Crystal & Symmetry & Case & Method & Calculated bandgap energy [eV] & observed \\
\hline
MgCd2S3 & P-3m1, No. 164 & - & TASK & 2.2 & - \\
SiSn & P-6m2, No. 187 & +2% biaxial strain in the (0001) plane & M06-SX & 0.4 & - \\
MgY2GeO6 & R-3, No. 148 & - & GW (G0W0@HSE06) & 7.6 & - \\
GaAl2As3 & Imm2, No. 44 & at 2 GPa & DFT-HSE06 & 2.1 & - \\
MgGeN2 & I-42d, No. 122 & -3.6% biaxial strain in the (110) plane, other dimensions held & revTPSS & 3.1 & MgGeN2 (Pna21): band gap = 4.28 eV (film, optical transmittance) \\
Zr2AuZn & P4/mmm & - & HSE12s & 0.0 & - \\
V2MoZn & Immm & - & DFT-HSE06 & 0.0 & - \\
Mg5Au & P4/mmm, No. 123 & - & WC & 0.0 & - \\